Task: estimate the PET-OMat-S (machine-learned potential) result for Ni6AgAuZn4 in I4/mmm.
Answer: average volume per atom 12.7 Å³ per atom

In experiments on MgMoN2 (P63/mmc), the volume is 9.68 Å³/atom (298 K, diffraction).
Q: What does AM05 give for rocksaline MgMoN2?
A: The average volume per atom is 9.5 Å³ per atom.

In the lab, unstrained WNi4 (I4/m) shows a volume of 11.67 Å³/atom (diffraction).
Task: estimate the DFT-PBEsol result for tetragonal WNi4 in I4/m (-1.2% uniaxial strain along [110]).
Answer: average volume per atom 11.2 Å³ per atom

Q: What does DFT-PBEsol give for monoclinic Bi2AlS4I in C2/m (+2% biaxial strain in the (001) plane)?
A: The average volume per atom is 26.0 Å³ per atom.

Q: What does DFT-PBEsol give for tetragonal MnCo2Tl3 in P4/mmm?
A: The average volume per atom is 16.5 Å³ per atom.

Task: estimate the DFT-PBEsol result for rhombohedral ScTi2VO6 in R3 (R3 order with 100% unlike pairs) (remark: doubtful).
Answer: average volume per atom 10.5 Å³ per atom

Q: What does DFT (r2SCAN) give for monoclinic Ca2Ta3O8 in C2/m?
A: The average volume per atom is 13.3 Å³ per atom.

Measurements on C14H4S12 (P21) find a volume of 16.21 Å³/atom (210 K, diffraction).
Q: What does HSE06+D3 give for monoclinic C14H4S12 in P2_1?
A: The average volume per atom is 16.8 Å³ per atom.

Q: What does DFT-PBEsol give for rhombohedral ZnMoF6 in R-3?
A: The average volume per atom is 13.3 Å³ per atom.

Task: estimate the DFT-PBEsol result for tetragonal V5Ru4Co in P4/mmm (-1.5% biaxial strain in the (001) plane).
Answer: average volume per atom 12.7 Å³ per atom

Task: estimate the DFT-PBEsol result for WCo4Rh4 in Cm (+2% biaxial strain in the (100) plane).
Answer: average volume per atom 12.7 Å³ per atom

Task: estimate the SevenNet-l3i5 (machine-learned potential) result for orthorhombic MoCo5Pt6 in Immm.
Answer: average volume per atom 13.8 Å³ per atom

Q: What does DFT-PBEsol give for tetragonal Co2CuIn2 in I4/mmm (+2.4% uniaxial strain along [100])?
A: The average volume per atom is 14.6 Å³ per atom.

Q: What does GAM give for monoclinic Hg5ZnS4TeSe in Pm?
A: The average volume per atom is 29.3 Å³ per atom.

Q: What does DFT-PBEsol give for orthorhombic Ta2FeCo2 in Immm?
A: The average volume per atom is 13.3 Å³ per atom.

Q: What does DFT-PBEsol give for trigonal IrCo2 in P-3m1?
A: The average volume per atom is 11.9 Å³ per atom.